First-principles data

| Crystal | Space group | System | Functional | Remark | Result | experiment |
|---|---|---|---|---|---|---|
| MgZrN2 | R-3m | - | LC-ωPBE | - | theoretical smallest direct gap 8.223 eV | - |
| CaSbSn2 | P4/mmm | biaxial ε_∥ = -1.5%, (001) plane | MS-B86bl | - | density of states within about 0.2 eV of the Fermi level 0.495 states/eV per atom; mean in-plane stress, positive in tension -1.330 GPa | - |
| ordered Ga0.8Al0.2Sb | Imm2 | - | DFT-PBEsol | without LO-TO splitting | highest zone-center phonon frequency 314 cm-1 | - |
| ordered Cd0.5Hg0.5S0.75Te0.25 | Pc | - | DFT-PBEsol | - | bulk modulus 54 GPa | - |
| AlAuMg | F-43m | - | BEEF-vdW | - | density of states within about 0.4 eV of the Fermi level 0.395 states/eV per atom; highest zone-centre vibration of the computed cell 250.2 cm⁻¹ | - |
| BaMoS4 | I41/a | - | WC | doubtful: it includes the strain energy of another functional's geometry | formation energy -0.99 eV/atom | - |
| Pt3Ti5 | P-4m2 | - | HISS | - | density of states within about 0.2 eV of the Fermi level 0.432 states/eV per atom | - |
| AlAsSeSi | P3m1 | - | HSE06+D3 | - | volume 24.3 Å³/atom | - |
| epsilon-Fe2N-type CV2 | - | - | DFT-PBEsol | without LO-TO splitting | highest zone-center phonon frequency 740 cm-1 | - |
| AgLa2Mg | Amm2 | - | DFT-PBEsol | - | mean Fermi velocity 3.336 10⁵ m/s; shear modulus (Hill average) 15.53 GPa; Young's modulus (Hill average) 40.81 GPa; Poisson's ratio (Hill average) 0.314; longitudinal speed of sound in a polycrystal 3.036 km/s; transverse speed of sound in a polycrystal 1.581 km/s | - |
| InAl2P2As | Cm | - | MS-B86bl | - | volume 23.3 Å³/atom | - |
| Sb2Se2Te | R-3m | -2% uniaxial strain along [11-20] | HSE06+D3(BJ) | - | volume 26.6 Å³/atom | unstrained Sb2Se2Te (R3m): volume 28.79 Å³/atom (diffraction) |
| Ca3Ag2Ge | P4/mmm | - | AM05 | - | formation energy -0.38 eV/atom | - |
| Pb2ZnSn3S6 | C2/m | - | DFT-PBEsol | - | mean distance from the Zn site to its 6 nearest neighbours 2.656 Å | - |
| CdMg2S3 | Cc | - | DFT-r2SCAN | - | formation energy -1.39 eV/atom | - |
| As3In7P2Sb2 | R3m | -2.25% [1-100] uniaxial strain, lateral dimensions fixed | DFT-PBEsol | - | energy relative to the unstrained cell 4.005 meV/atom; uniaxial stress, positive in tension -2.058 GPa | - |